DFT results

LAK run on Pb3Sn2S4Se in R3m (remark: doubtful) finished: effective mass of electrons = 0.17 m_0
DFT-r2SCAN run on orthorhombic CsRbSbF5 in Amm2, -1.6% biaxial strain in the (100) plane finished: static k value = 7.1
r²SCAN-L run on SrHfO3 in Cmcm, -1.5% biaxial strain in the (001) plane finished: V/N = 13.1 Å³/atom
DFT (LDA) run on monoclinic ordered In1.5Ga0.5NAs in Cm (remark: doubtful: it includes the strain energy of another functional's geometry) finished: ΔE_f = -0.12 eV atom⁻¹
DFT-PBEsol run on GaAl2B2N5 in R3m finished: reciprocal of the direction-averaged inverse hole effective mass = 0.785 m_0, Hill shear modulus = 117.5 GPa, Hill Young's modulus E_H = 302.2 GPa, elastic modulus C11 = 371.6 GPa, elastic modulus C12 = 189.0 GPa
HSE06+D3(BJ) run on tetragonal fluorine in I4/m, at 1 GPa finished: computed band-gap energy = 6.68 eV
revPBE0 run on orthorhombic ordered In0.75Al0.25Sb in Amm2 finished: computed band-gap energy = 1.36 eV
PET-MAD-S 1.6 (machine-learned potential) run on tetragonal ordered Ga0.25Al0.75As0.5Sb0.5 in P-4m2 finished: lowest optical phonon frequency at Γ (imaginary shown as negative) = 60.04 cm^-1
DFT-HSE06 run on tetragonal ordered In0.25Al0.75As in I-42m finished: computed band-gap energy = 2.16 eV
PET-OMAD-S (machine-learned potential) run on rhombohedral ordered Cd0.5Zn0.5Se0.75Te0.25 in R3m finished: Hill shear modulus = 18.84 GPa, Hill Young's modulus E_H = 50.53 GPa, elastic modulus C11 = 81.96 GPa, elastic modulus C12 = 39.09 GPa, elastic modulus C13 = 35.48 GPa, elastic modulus C33 = 92.27 GPa
PET-OMat-S (machine-learned potential) run on L12 PtNi3, +2% biaxial strain in the (110) plane (remark: without LO-TO splitting) finished: highest phonon wavenumber at q = 0 (without LO–TO splitting) = 251 cm^-1
DFT-HSE06 run on Rh3Ag2Sb in P-3m1, -1.2% biaxial strain in the (0001) plane finished: density of states N(E) averaged over approximately E_F ± 0.2 eV = 0.518 states/eV per atom, strain-induced change in total energy = 4.854 meV atom⁻¹, average in-plane stress (tensile positive) = -4.357 GPa
DFT-r2SCAN run on orthorhombic lanthanum yttrium oxide, +2.4% biaxial strain in the (001) plane finished: V/N = 15.7 Å³/atom
MN12-SX run on tetragonal Li6S2Se in I4/mmm finished: computed band-gap energy = 3.97 eV
DFT-PBEsol run on orthorhombic PtPbSe in Pca21 finished: lowest optical phonon frequency at Γ (imaginary shown as negative) = 58.65 cm^-1
DFT-HSE06 run on hexagonal LaLuNi6Cu4 in P6/mmm finished: V/N = 14.1 Å³/atom
DFT-HSE06 run on alpha-lithium oxide, +3% uniaxial strain along [001] finished: computed band-gap energy = 6.54 eV; vs expt.: unstrained Li2O (Fm-3m): band gap = 8.0 eV
HISS run on monoclinic Ga3AlPN3 in Pm, +1.6% uniaxial strain along [100], other dimensions held finished: computed band-gap energy = 1.27 eV
DFT-r2SCAN run on trigonal In5AlP6 in P3m1 finished: lowest optical phonon frequency at Γ (imaginary shown as negative) = 36.46 cm^-1, lattice thermal conductivity (κ_xx + κ_yy + κ_zz)/3 at 300 K = 36.68 W m-1 K-1, κ_L (⊥ c, 300 K) = 41.37 W m-1 K-1, average lattice thermal conductivity of the isotopically pure crystal at 300 K = 36.88 W m-1 K-1
DFT-HSE06 run on stannite CZTS finished: computed direct gap E_g,dir = 1.158 eV
rVV10 run on trigonal Hf2ZrSnSe8 in P3m1 finished: V/N = 26.2 Å³/atom
DFT-r2SCAN run on monoclinic ordered In0.75Ga0.25P0.5As0.5 in Cm finished: P–neighbour distance averaged over the 4 closest atoms = 2.534 Å
DFT-r2SCAN run on orthorhombic Na3Li3TePo2 in Imm2, +1.5% uniaxial strain along [001] finished: lowest optical phonon frequency at Γ (imaginary shown as negative) = 43.45 cm^-1, mean electronic dielectric constant ε_∞ = 4.605, direction-averaged n(0) = 2.146
LDA (VWN) run on hexagonal Sc2Pb in P63/mmc finished: density of states N(E) averaged over approximately E_F ± 0.4 eV = 1.352 states/eV per atom